niobium oxide tribromide [Aem2] was studied in r2SCAN+D3(BJ), where its cell volume per atom equals 32.3 Å³ per atom.
Within rev-vdW-DF2, orthorhombic stannous selenide [Pnma] is found to have an average electron effective mass of 0.16 mₑ.
Within TPSSh, double perovskite strontium aluminum tantalate [Fm3̄m] (uniaxially strained by +1% along [110]) is found to have an energy at which optical absorption first reaches 10 per micrometre of 5.297 eV, an optical reflectivity at a wavelength of 589 nm of 11.91 %, a refractive index at 589 nm of 2.054, an absorption index k at 589 nm of 0.000, a refractive index at 193 nm of 1.800 and an absorption index k at 193 nm of 1.353.
dicobalt boride [I4/mcm] (uniaxially strained by -1% along [110]) was studied in SOGGA11, where its net magnetic moment μ equals 0.65 μB/atom. As measured, unstrained Co2B (I4/mcm) has a saturation moment per atom of 0.507 μB (printed per 3d atom).
Ag6Cu [R-3] was studied in DFT (r2SCAN), where its enthalpy of formation equals 0.06 eV per atom.
Within DFT (r2SCAN), CsPo [Pbam] (+2% isotropic strain within the (001) plane) is found to have a hole effective mass mh* harmonically averaged over directions of 0.591 mₑ.
BaLaTi2N5 [P4/mmm] (+1% uniaxial strain along [001]) was studied in DFT (r2SCAN), where its cell volume per atom equals 14.4 Å³ per atom.
Within DFT (PBEsol), InPbSb [R3m] is found to have a calculated energy band gap of 0.00 eV.
Within DFT (PBEsol), AlNbO4 [P21212] (-0.5% biaxial strain in the (100) plane) (remark: without LO-TO splitting) is found to have a highest phonon wavenumber at q = 0 (without LO–TO splitting) of 826 cm^-1.
ZrPt₂Se₃Te₃ [P3m1] was studied in rVV10, where its electronic density of states near the Fermi level (within about 0.2 eV) equals 0.284 states/eV per atom, its GH equals 26.54 GPa, its E_Hill equals 66.77 GPa, its elastic stiffness coefficient c11 equals 118.5 GPa, its elastic stiffness coefficient c12 equals 35.45 GPa and its elastic stiffness coefficient c13 equals 27.42 GPa.
CoN [Fm-3m] was studied in LAK, where its electronic density of states near the Fermi level (within about 0.4 eV) equals 0.584 states/eV per atom.
Within hybrid DFT (HSE06), K₂ZnGeSe₄ [P4/nbm] is found to have a crystal density of 4.096 g/cc, a ⟨dNN⟩ of 2.625 Å, a cell parameter a of 8.094 Å, a c-axis length of 6.585 Å and an average K-site bond length (10 nearest neighbors) of 3.433 Å.
VNbTiRu₃ [P4mm] was studied in MACE-MPA-0 (machine-learned potential), where its elastic stiffness coefficient c44 equals 50.15 GPa, its Poisson's ratio (Voigt–Reuss–Hill average) equals 0.347, its polycrystalline longitudinal elastic wave velocity vl equals 5.872 km/s, its transverse wave speed cT in a polycrystalline solid equals 2.839 km/s and its elastic Debye temperature θD equals 386.8 K.
PdCu [Pmmn] was studied in DFT (r2SCAN) (remark: doubtful: the average over energy may be far from the value at the Fermi level itself, and can even change the other way), where its electronic density of states near the Fermi level (within about 0.2 eV) equals 0.514 states/eV per atom.
Within DFT (PBEsol), Cd₃Sn₃S₄Se₂ [C2/m] is found to have an enthalpy of formation of -0.47 eV per atom.
GdYO₄ [Cm] was studied in DFT (PBEsol) (remark: doubtful), where its average electron effective mass equals 2.57 mₑ.
Within PBE0-1/3, La₇YO₁₂ [Pm] is found to have an energy at which optical absorption first reaches 10 per micrometre of 6.614 eV, an optical reflectivity at a wavelength of 589 nm of 11.09 %, a refractive index at 589 nm of 1.999, an absorption index k at 589 nm of 0.000, a refractive index at 193 nm of 2.485 and an absorption index k at 193 nm of 0.103.
Within DFT (PBEsol), CoCuO4 [I41md] is found to have a cell parameter a of 6.074 Å, a c-axis length of 5.839 Å, a crystal density of 5.749 g/cc, a ⟨dNN⟩ of 1.837 Å, a shortest bond length from Cu to its first coordination sphere of 1.873 Å and a longest Cu bond length in the first coordination shell of 1.947 Å.
Cd₂BiSbO₆ [R3̄] was studied in MS2 (remark: doubtful: it includes the strain energy of another functional's geometry), where its enthalpy of formation equals -1.36 eV per atom.
Within HSE06+D3, C₂₀H₁₄S₂ [P2₁/c] (at a pressure of 2 GPa) is found to have a cell volume per atom of 9.0 Å³ per atom. In the lab, C20H14S2 (P21/c) at ambient pressure shows a volume of 10.11 Å³/atom (93 K, diffraction).
Cd₄SnSiO₈ [P2/m] (at a pressure of 6 GPa) was studied in DFT (LDA), where its calculated energy band gap equals 0.77 eV.
Within CHGNet 0.3.0 (machine-learned potential), LaNiO₆I [P312] is found to have an elastic stiffness coefficient c44 of 34.84 GPa, a Poisson's ratio (Voigt–Reuss–Hill average) of 0.375, a polycrystalline longitudinal elastic wave velocity vl of 5.152 km/s, a transverse wave speed cT in a polycrystalline solid of 2.301 km/s and an elastic Debye temperature θD of 322.2 K.
KCd₂Hg₂P₃ [R3̄m] was studied in PET-MAD-S 1.6 (machine-learned potential) (remark: without LO-TO splitting), where its highest phonon wavenumber at q = 0 (without LO–TO splitting) equals 244 cm^-1.
Within SOGGA, TaW3S4Te4 [Pm] (remark: doubtful: it includes the strain energy of another functional's geometry) is found to have an enthalpy of formation of -0.52 eV per atom.
YAlC [Cmcm] was studied in PET-MAD-S 1.6 (machine-learned potential), where its cell volume per atom equals 16.4 Å³ per atom.
Within RPA@PBEsol, Mn₂B₂Al MAB phase [Cmmm] (remark: doubtful: it includes the strain energy of another functional's geometry) is found to have an enthalpy of formation of -0.42 eV per atom.
Hf3Pt [Pm-3n] was studied in DFT (PBEsol), where its Poisson's ratio (Voigt–Reuss–Hill average) equals 0.379, its polycrystalline longitudinal elastic wave velocity vl equals 3.637 km/s, its transverse wave speed cT in a polycrystalline solid equals 1.606 km/s and its elastic Debye temperature θD equals 202.2 K.
Within PET-OMat-S (machine-learned potential), NbRu4Ge3 [I4/mmm] is found to have an elastic stiffness coefficient c44 of 53.72 GPa, a Poisson's ratio (Voigt–Reuss–Hill average) of 0.377, a polycrystalline longitudinal elastic wave velocity vl of 5.273 km/s, a transverse wave speed cT in a polycrystalline solid of 2.345 km/s and an elastic Debye temperature θD of 322.6 K.
Within DFT (r2SCAN), YInCu₂Te₄ [P2/m] is found to have an average In-site bond length (6 nearest neighbors) of 3.016 Å.
Fe₃Mn₂Ni₅ [P3m1] was studied in DFT (PBEsol) (remark: doubtful), where its electronic density of states near the Fermi level (within about 0.2 eV) equals 1.276 states/eV per atom, its degree of spin polarisation around EF equals -25.53 % and its largest on-site spin moment equals 2.351 Bohr magnetons.
Within DFT (PBEsol), MgAu₄P₂ [P4₂/mnm] is found to have an electronic density of states near the Fermi level (within about 0.4 eV) of 0.186 states/eV per atom.
Ga [Im-3m] was studied in DFT (PBEsol), where its calculated energy band gap equals 0.00 eV. As measured, Ga (Cmce) has a band gap of 0 eV (a metal, no gap).